Calculated properties

Q: What does r²SCAN give for TiNaCs2Cl6 (Fm-3m) (at a pressure of 6 GPa)?
A: The spin polarisation near the Fermi level is 100 % and the largest spin moment on one atom is 0.849 μB.

Q: What does PET-OMat-S (machine-learned potential) give for IrTi6S2 (P-62m)?
A: The bulk modulus is 143 GPa.

Task: estimate the PBEsol+DMFT result for RhCs3F6 (Fm-3m).
Answer: largest lasting moment of a d shell in the paramagnet 0.000 μB and largest instantaneous moment of a d shell 0.796 μB

Q: What does PET-OMAD-S (machine-learned potential) give for BiTe (P4/mmm)?
A: The formation energy is -0.08 eV/atom.
As measured, BiTe (P-3m1) has a formation enthalpy of -34 kJ/mol (298 K, EMF of concentration cells).

Task: estimate the HSE result for PtBa4OI2 (P2/m).
Answer: computed band gap 0.00 eV

Task: estimate the r²SCAN result for a sheet of CrOCl (+0.5% uniaxial strain in its plane, at right angles to a shortest lattice vector).
Answer: lattice constant a 3.188 Å, lattice constant b 3.888 Å, mean distance to the nearest neighbour 2.102 Å, height between the outermost atoms 5.069 Å, shortest distance from Cl to its first shell of neighbours 2.325 Å and longest distance from Cl to its first shell of neighbours 2.325 Å

Q: What does rev-vdW-DF2 give for Si2S3 (P-31m)?
A: The reflectance at 589 nm is 30.83 %, the refractive index at 589 nm is 3.431, the extinction coefficient at 589 nm is 0.454, the refractive index at 193 nm is 2.120 and the extinction coefficient at 193 nm is 2.610.

Task: estimate the HSE06+D3(BJ) result for Pt2SnSe6 (C2/m).
Answer: computed smallest direct gap 1.547 eV

Task: estimate the BEEF-vdW result for Ti2TeSe (P-6m2).
Answer: formation energy -0.76 eV/atom

Q: What does GGA-PBEsol give for Ba6Re2N6O (R-3) (+1.6% biaxial strain in the (0001) plane, other dimensions held)?
A: The density of states within about 0.4 eV of the Fermi level is 0.512 states/eV per atom, the spin polarisation near the Fermi level is -4.38 %, the largest spin moment on one atom is 0.026 μB and the mean in-plane stress, positive in tension is 2.380 GPa.

Q: What does GGA-PBEsol give for In5N2Sb3 (Imm2)?
A: The density of states within about 0.2 eV of the Fermi level is 0.272 states/eV per atom.

Task: estimate the GGA-PBEsol result for Tb2O3 (P-3m1) (+1% biaxial strain in the (0001) plane).
Answer: strain normal to the (0001) plane -1.197 %

Q: What does LDA give for C31H19N3 (Cc) (at a pressure of 3 GPa)?
A: The computed band gap is 2.01 eV.

Q: What does mBEEF give for ZrPt3TeSe7 (P3m1) (at a pressure of 0.5 GPa)?
A: The density of states within about 0.4 eV of the Fermi level is 0.224 states/eV per atom.

Q: What does SevenNet-l3i5 (machine-learned potential) give for HgMnSSe (Cm)?
A: The formation energy is -0.34 eV/atom.

Q: What does MACE-MPA-0 (machine-learned potential) give for MoMg3N4 (C2/m)?
A: The volume is 12.6 Å³/atom.

Q: What does HSE give for Pd6Sc2B (Fm-3m) (remark: doubtful: it includes the strain energy of another functional's geometry)?
A: The formation energy is -0.97 eV/atom.

Q: What does PBEsol+SOC give for GaRuMn2 (P4/mmm) (at a pressure of 8 GPa)?
A: The computed band gap is 0.00 eV.

Q: What does HSE12s give for orthorhombic SiP?
A: The computed band gap is 1.79 eV.
As measured, it has a band gap of 1.71 eV.

Task: estimate the AM05 result for MnMgBr6 (P312) (remark: doubtful: the gap is so narrow that the bands may be inverted).
Answer: hole mass (harmonic mean over directions) 0.575 m_e

Task: estimate the GGA-PBEsol result for CuCsF6 (R-3) (remark: without LO-TO splitting).
Answer: highest zone-center phonon 631 cm-1

Task: estimate the HSE result for Ga4Au3PdBa2 (P-4m2).
Answer: bulk modulus 64 GPa

Q: What does rev-vdW-DF2 give for TiMo4Se8Te2 (P3m1)?
A: The formation energy is -0.51 eV/atom.

Q: What does PET-OMat-S (machine-learned potential) give for Pd3Au4Mn2 (C2/m) (remark: not the ground state)?
A: The formation energy is -0.21 eV/atom.